Calculations on Sc2Se3 (Pnma) (+3% biaxial strain in the (001) plane) with DFT-PBEsol yield a cell volume per atom of 21.0 Å³/atom.
Calculations on KNaPb2Br6 (R3, no. 146) with DFT-PBEsol yield a cell volume per atom of 35.2 Å³/atom.
With HISS+SOC, we obtain for CsLi2Cl3 (P-4m2, no. 115) a calculated band gap of 7.57 eV.
With hybrid DFT (HSE06), we obtain for Ba2Y2Ag2SeS5 (Cm) (on the lattice of Ba2La2Ag2SeS5) a calculated lowest direct band-gap energy E_dir of 2.236 eV.
With hybrid DFT (HSE06), we obtain for niobyl phosphate (P4/nmm, no. 129) (+0.8% biaxial strain in the (100) plane) (remark: without LO-TO splitting) a highest-frequency Γ mode without LO–TO splitting of 1184 1/cm.
Calculations on ScCo3B2 (P6/mmm) (+3% uniaxial strain along [11-20]) with MACE-MPA-0 (machine-learned potential) yield an energy difference ΔE with respect to the unstrained lattice of 7.815 meV/atom and a uniaxial tensile stress (negative in compression) of 8.006 GPa.
With PET-OMAD-S (machine-learned potential), we obtain for wurtzite cadmium(II) sulfide (-1% uniaxial strain along [11-20]) a cell volume per atom of 24.7 Å³/atom. Measurements on unstrained CdS (P63mc) find a volume of 25.12 Å³/atom (diffraction).
With hybrid DFT (HSE06), we obtain for WCo (Pmma, no. 51) (+0.75% biaxial strain in the (001) plane) a calculated band gap of 0.00 eV.
With hybrid DFT (HSE06), we obtain for AuLi4 (I4/mmm, no. 139) (on the lattice of AuMg4) (remark: doubtful: it relaxed to a cell whose proportions differ from the given one's by over 8%) a calculated band gap of 0.00 eV.
With hybrid DFT (HSE06), we obtain for In5AlP4Sb2 (P3m1) (+1.5% uniaxial strain along [1-100], other dimensions held) a calculated band gap of 0.00 eV.
Calculations on LaAuAl3 (I4mm) with DFT-PBEsol yield an electron-phonon resistivity at 300 K of 14.3 μΩ cm.
Calculations on Zn2Sn2As3Sb (C2) (-0.8% biaxial strain in the (001) plane) with DFT (r2SCAN) yield a lowest Γ-point phonon frequency excluding acoustic modes (imaginary reported as negative) of 59.22 1/cm.
With hybrid DFT (HSE06), we obtain for Ba2LaNbO6 (C2/m, no. 12) (+1% uniaxial strain along [010]) a calculated lowest direct band-gap energy E_dir of 4.659 eV.
With SevenNet-l3i5 (machine-learned potential), we obtain for In4SbAs5 (Imm2, no. 44) a cell volume per atom of 30.6 Å³/atom.
With DFT (r2SCAN), we obtain for RhPtAl2 (I4/mmm) a lattice constant a of 4.054 angstrom, a cell parameter along the c axis of 6.712 angstrom, a calculated density of 10.60 g/cm^3, an average nearest-neighbor distance of 2.631 angstrom and a smallest separation between any rhodium atom and another atom of 2.631 angstrom.
Calculations on HgMg3Te3Se (Pm, no. 6) with DFT-PBEsol yield a formation energy per atom of -0.71 eV atom⁻¹.